According to revTPSS, AlB2-type HfB2 (P6/mmm) has an isotropic shear modulus of 261 GPa, an isotropic Young's modulus of 591 GPa, an isotropic Poisson's ratio of 0.131, an elastic constant C11 of 629 GPa, an elastic constant C12 of 65.2 GPa and an elastic constant C13 of 135 GPa. Experiment gives it a shear modulus of 223 GPa (ceramic), a Young's modulus of 497 GPa (polycrystal) and a Poisson's ratio of 0.12 (polycrystal).